Simulation summary

Q: What does r²SCAN+rVV10 give for K2(SeH)Br (space group P21/m)?
A: The enthalpy of formation is -1.3 eV atom⁻¹.

Task: estimate the r²SCANh result for Lu6In5CrO18 (space group Cm).
Answer: atomic volume 13 Å³/atom

Experiment gives CaIn2O4 (orthorhombic, Pnma) a band gap of 3.88 eV (powder, diffuse reflectance).
Task: estimate the hybrid DFT (HSE06) result for CaIn2O4 (space group Fd-3m).
Answer: calculated band gap Eg 3.6 eV

Q: What does DFT (r2SCAN) give for the (101) surface of Sr8Al11SbO24Se2 (space group P-4) (remark: may be polar)?
A: The surface energy σ is 1.0 J/m^2.

Q: What does DFT (r2SCAN) give for the (201) face of MgAg2Cd2 (space group C2/m)?
A: The surface energy σ is 0.9 J/m^2.

Task: estimate the HSE06+D3 result for stannite CuZn2InSe4.
Answer: enthalpy of formation -0.7 eV atom⁻¹

Task: estimate the r²SCAN+rVV10 result for As2TeSe2 (space group C2/m).
Answer: theoretical density 5.55 g/cc, energy above the lowest-energy combination of other phases 2 meV atom⁻¹ and cohesive energy 2.90 eV atom⁻¹

Q: What does DFT (r2SCAN) give for Li2Ta3N5 (space group C2/m)?
A: The enthalpy of formation is -1.3 eV atom⁻¹.

When Na6Si2Se7 (C2/c) is measured, the volume is 25.80 Å³/atom (diffraction).
Q: What does DFT (r2SCAN) give for Na6Si2Se7 (space group C2/c)?
A: The atomic volume is 26 Å³/atom.

In experiments on K2Hg3Ge2Se8 (Aea2), the volume is 28.50 Å³/atom (diffraction).
Q: What does r²SCAN+rVV10 give for K2Hg3Ge2Se8 (space group Aea2)?
A: The atomic volume is 29 Å³/atom.

Task: estimate the derived from a search for surface states (r²SCAN) result for LaYTe3 (space group Fddd) (remark: may differ on a face or cut of like energy).
Answer: semilocal Eg(surface)/Eg(bulk) 97 %

Q: What does the study of doping limits (r²SCAN+rVV10, against HSE06's band edges) give for ordered Hg0.25Zn0.75Se (space group P-43m)?
A: The EC − EF at the n-type doping limit is 0.02 eV, the lowest Fermi level attainable by p-type doping, referenced to the VBM is -0.29 eV and the lesser of the p-type doping limit above EV and the n-type doping limit below EC is -0.29 eV.

Task: estimate the DFT (r2SCAN) result for W2O5 (space group P2/m).
Answer: theoretical density 8.23 g/cc, energy above the lowest-energy combination of other phases 19 meV atom⁻¹, cohesive energy 6.53 eV atom⁻¹ and electronic DOS g(EF) 0.18 per eV per atom

Q: What does DD-RSH-CAM with spin-orbit coupling give for Ba2La2Se5 (space group Cmce)?
A: The calculated band gap Eg is 2.3 eV.

Q: What does HSE06+D3 give for BiBO3 (space group P21/c)?
A: The magnetization M is 0.0 μB per atom.

Q: What does r²SCAN+rVV10 give for Ca2Pt2Zn (space group Immm)?
A: The theoretical density is 8.64 g/cc, the energy above the lowest-energy combination of other phases is -31 meV atom⁻¹, the cohesive energy is 4.59 eV atom⁻¹ and the electronic DOS g(EF) is 0.40 per eV per atom.

Task: estimate the hybrid DFT (HSE06) result for La8Ga2Ti2O19 (space group P-1).
Answer: calculated band gap Eg 5.4 eV

Q: What does DFT (r2SCAN) give for Li3Al2 (space group R-3m)?
A: The enthalpy of formation is -0.2 eV atom⁻¹.

Task: estimate the DFT (r2SCAN) result for Ti2GaC MAX phase.
Answer: Wulff shape elongation 1.17, equilibrium crystal shape (ECS) flatness 1, area fraction of the dominant facet family in the Wulff shape 42 %, weighted surface energy of the Wulff shape 2.175 J/m^2, formation energy ΔEf for a 5 nm crystallite -0.614 eV atom⁻¹ and sphericity of the Wulff shape 0.93

Task: estimate the hybrid DFT (HSE06) result for AgHg2GaS4 (space group Pmn21).
Answer: calculated smallest valence-to-conduction band separation at the same k-point 1.30 eV

Q: What does DFT (r2SCAN) give for CaBi2Te4 (space group R-3m)?
A: The enthalpy of formation is -0.7 eV atom⁻¹.

Q: What does r²SCAN+rVV10, against HSE06's band edges give for Pb on Sn's site in SnPOF7 (space group Pbca)?
A: The donor level below the CBM is 5.45 eV, the acceptor energy level EA measured from the top of the valence band is 4.10 eV, the min(ET − EV, EC − ET) for the deepest defect level is 2.93 eV, the peak emission energy Eem of the defect is 3.39 eV and the classical barrier for nonradiative carrier capture is 1.40 eV.

Task: estimate the hybrid DFT (HSE06) result for LiGeSbTe3 (space group P3m1).
Answer: calculated band gap Eg 1.1 eV

Q: What does r²SCAN+rVV10 give for PbCu2SiS4 (space group P3221)?
A: The Wulff shape elongation is 1.04, the equilibrium crystal shape (ECS) flatness is 1, the area fraction of the dominant facet family in the Wulff shape is 37 %, the weighted surface energy of the Wulff shape is 0.541 J/m^2, the formation energy ΔEf for a 5 nm crystallite is -0.502 eV atom⁻¹ and the sphericity of the Wulff shape is 0.92.